Calculated properties

1. LuInC3N6 in R3: PET-MAD-S 1.6 (machine-learned potential) compression modulus 46 GPa
2. TiPtAuLi in I-4m2: DFT (PBEsol) compression modulus 146 GPa
3. Sc3Cu3SiGe2 in P-62m: DFT-LDA mean atomic volume 15.0 Å^3/atom
4. In2 Ti1 Zn1 in P4/mmm, constrained to the ScZnIn2 lattice: DFT-LDA average DOS within approximately ±0.2 eV of the Fermi level 0.442 states/eV per atom
5. TaSe2 in R-3m: optPBE-vdW mean atomic volume 23.6 Å^3/atom [lab value: TaSe2 (P63/mmc): volume 21.58 Å³/atom (diffraction)]
6. Ag1 B1 Te2 in I-42d: SevenNet-l3i5 (machine-learned potential) compression modulus 41 GPa
7. K2AuCuS2 in C2/m, on the lattice of K2AuCuSe2: r2SCAN+D4 mean clamped-ion dielectric constant 4.302, orientationally averaged refractive index in the long-wavelength limit 2.074
8. C1 Ge4 Si3 in Pm, (100) in-plane biaxial strain of -2.4%: r2SCAN meta-GGA (remark: without LO-TO splitting) highest optical phonon frequency at Γ 597 1/cm
9. Pb4 S3 Se2 Sn1 in Imm2: evGW@r2SCAN computed band gap Eg 0.30 eV
10. Ag1 Cu1 Ti2 in P4mm: r2SCAN meta-GGA density 7.169 g/cc, mean nearest-neighbour (NN) spacing 2.680 Å, lattice parameter along the a axis 3.172 Å, c-axis length 6.149 Å, ⟨dNN⟩ (Ti site, 14-fold coordination) 2.915 Å
11. silver metaphosphate in C2/m: optB88-vdW average electron effective mass 0.37 m_0
12. In2 Ni1 in Fm-3m, (001) in-plane biaxial strain of +1%: DFT (PBEsol) wavenumber of the lowest-lying optical phonon at the Brillouin zone centre (negative if imaginary) 134.1 1/cm
13. Ga1 Ge1 Sb1 in P-3m1: PET-OMAD-S (machine-learned potential) VRH shear modulus G 25.25 GPa, Young's modulus (Voigt–Reuss–Hill average) 64.67 GPa, stiffness matrix element C11 85.72 GPa, stiffness matrix element C12 31.67 GPa, stiffness matrix element C13 27.72 GPa, stiffness matrix element C33 96.83 GPa
14. Cd1 Cl1 I1 O2 Pb1 Sr1 in Cm: HSE06 hybrid DFT E_f -1.63 eV atom⁻¹
15. YMnPb in P63/mmc: vdW-DF average DOS within approximately ±0.2 eV of the Fermi level 1.187 states/eV per atom, degree of spin polarisation around EF -48.38 %, largest atomic spin magnetic moment 3.765 μ_B
16. Rb2NaGaI4 in P2/m, at 4 GPa: r2SCAN meta-GGA wavenumber of the lowest-lying optical phonon at the Brillouin zone centre (negative if imaginary) 20.54 1/cm, mean clamped-ion dielectric constant 3.973, orientationally averaged refractive index in the long-wavelength limit 1.993
17. Ag1 Li1 S4 Sc2 in I-4: DFT (PBEsol) static k value 8.7
18. YBiO4 in P2/c: DFT (PBEsol) mean atomic volume 13.0 Å^3/atom
19. Cr1 Ta3 in Pm-3n, constrained to the Mo3Cr lattice: DFT (PBEsol) average DOS within approximately ±0.2 eV of the Fermi level 1.249 states/eV per atom, degree of spin polarisation around EF -0.84 %
20. Al3 Ga1 In2 Sr2 Zn2 in C2: PET-OMat-S (machine-learned potential) compression modulus 44 GPa
21. Au4 Ge1 Pd4 in I4/mmm: GAM (remark: without LO-TO splitting) highest optical phonon frequency at Γ 168 1/cm
22. Ga1 Hf2 O1 in P63/mmc: LAK computed band gap Eg 0.00 eV
23. Ba2 O5 Rb1 Ta1 in Immm: DFT (PBEsol) (remark: doubtful) average electron effective mass 1.61 m_0
24. Ag3 Cu5 in Cmmm: DFT (PBEsol) E_f 0.10 eV atom⁻¹